Computed values

Task: estimate the r2SCAN result for In1 P1 Se1 Zn1 (#160).
Answer: shear modulus 31 GPa and elastic modulus (E) 80 GPa

Q: What does r2SCAN+rVV10 give for Br2 Mo2 S1 (#63)?
A: The shear modulus is 15 GPa and the elastic modulus (E) is 39 GPa.

Task: estimate the r2SCAN+rVV10 result for As4 Ba3 Li4 (#71).
Answer: shear modulus 29 GPa and elastic modulus (E) 70 GPa

Task: estimate the r2SCAN+rVV10 result for ordered SrZr0.75Ti0.25O3 (#2).
Answer: shear modulus 91 GPa and elastic modulus (E) 231 GPa

Task: estimate the r2SCAN result for N2 Po1 Zr2 (#194).
Answer: shear modulus 59 GPa and elastic modulus (E) 154 GPa

Task: estimate the r2SCAN result for N4 Nb1 Ti4 (#12).
Answer: shear modulus 134 GPa and elastic modulus (E) 339 GPa

Task: estimate the r2SCAN result for La3Pd4 (R-3).
Answer: shear modulus 17 GPa and elastic modulus (E) 47 GPa

Q: What does r2SCAN give for Co6 Fe1 Mn1 (#38)?
A: The shear modulus is 106 GPa and the elastic modulus (E) is 269 GPa.

Q: What does r2SCAN+U give for inverse spinel FeGa2O4 (#74)?
A: The shear modulus is 78 GPa and the elastic modulus (E) is 207 GPa.

Task: estimate the r2SCAN+rVV10 result for YNiSb (F-43m).
Answer: shear modulus 63 GPa and elastic modulus (E) 157 GPa

Task: estimate the r2SCAN+rVV10 result for Li8 O6 Si1 (#185).
Answer: shear modulus 63 GPa and elastic modulus (E) 151 GPa

Q: What does r2SCAN+rVV10 give for Ac5 Ge1 Te4 (#87)?
A: The shear modulus is 27 GPa and the elastic modulus (E) is 70 GPa.

Task: estimate the PBEsol result for Ge2 Mo1 Ti2 (#127).
Answer: shear modulus 96 GPa and elastic modulus (E) 243 GPa

Q: What does r2SCAN+D4 give for joséite-B (Bi4Te2S)?
A: The shear modulus is 18 GPa and the elastic modulus (E) is 45 GPa.

Task: estimate the r2SCAN+rVV10 result for Mg2Si (Fm-3m).
Answer: shear modulus 52 GPa and elastic modulus (E) 120 GPa
Experiment gives it a shear modulus of 47.6 GPa (single crystal, isotropic average of measured single-crystal elastic constants) and a Young's modulus of 120 GPa (antifluorite).

Task: estimate the r2SCAN result for C5 Hf6 O1 (#12).
Answer: shear modulus 191 GPa and elastic modulus (E) 455 GPa

Task: estimate the r2SCAN+rVV10 result for BiZr2O2 (I4/mmm).
Answer: shear modulus 74 GPa and elastic modulus (E) 191 GPa

Q: What does r2SCAN+rVV10 give for Ta1 Te3 (#63)?
A: The shear modulus is 27 GPa and the elastic modulus (E) is 67 GPa.

Q: What does r2SCAN give for CaCu5-type YFe5?
A: The shear modulus is 60 GPa and the elastic modulus (E) is 155 GPa.

Task: estimate the r2SCAN+rVV10 result for Cu3 Si2 Zr1 (#12).
Answer: shear modulus 69 GPa and elastic modulus (E) 180 GPa

Task: estimate the r2SCAN+U result for Ba3 Ni1 O4 (#148).
Answer: shear modulus 34 GPa and elastic modulus (E) 90 GPa

Q: What does r2SCAN give for In4 Te3 (#58)?
A: The shear modulus is 16 GPa and the elastic modulus (E) is 39 GPa.

Q: What does r2SCAN+rVV10 give for Ge1 Li1 Nb1 O5 (#62)?
A: The shear modulus is 52 GPa and the elastic modulus (E) is 134 GPa.

Task: estimate the r2SCAN+U+rVV10 result for Sr3Fe3SbSi2O14 (P321).
Answer: shear modulus 33 GPa and elastic modulus (E) 89 GPa

Task: estimate the r2SCAN+rVV10 result for Ge1 Sn1 Te3 (#162).
Answer: shear modulus 12 GPa and elastic modulus (E) 31 GPa

Q: What does r2SCAN give for Ga10 O16 Zn1 (#160)?
A: The shear modulus is 82 GPa and the elastic modulus (E) is 214 GPa.

Task: estimate the r2SCAN result for Ge1 In1 Te3 (#148).
Answer: shear modulus 11 GPa and elastic modulus (E) 29 GPa

Task: estimate the r2SCAN+rVV10 result for Ag2 Be1 Sn1 Te4 (#82).
Answer: shear modulus 17 GPa and elastic modulus (E) 47 GPa

Task: estimate the r2SCAN result for K2 Mg1 O2 (#72).
Answer: shear modulus 16 GPa and elastic modulus (E) 44 GPa

Task: estimate the r2SCAN result for Ag2HgGeSe2S2 (C2).
Answer: shear modulus 14 GPa and elastic modulus (E) 39 GPa

Task: estimate the r2SCAN result for KBa2Bi3O9 (P-3m1).
Answer: shear modulus 72 GPa and elastic modulus (E) 180 GPa

Task: estimate the r2SCAN+rVV10 result for cubic antiperovskite Sr3BiN.
Answer: shear modulus 42 GPa and elastic modulus (E) 97 GPa